Calculated properties

crystal	symmetry	method	atomic volume [Å^3/atom]	experimental value
Sr₃Cr₂O₈	C2, No. 5	DFT-PBEsol	14	Sr3Cr2O8 (R-3m): volume = 13.89 Å³/atom (diffraction)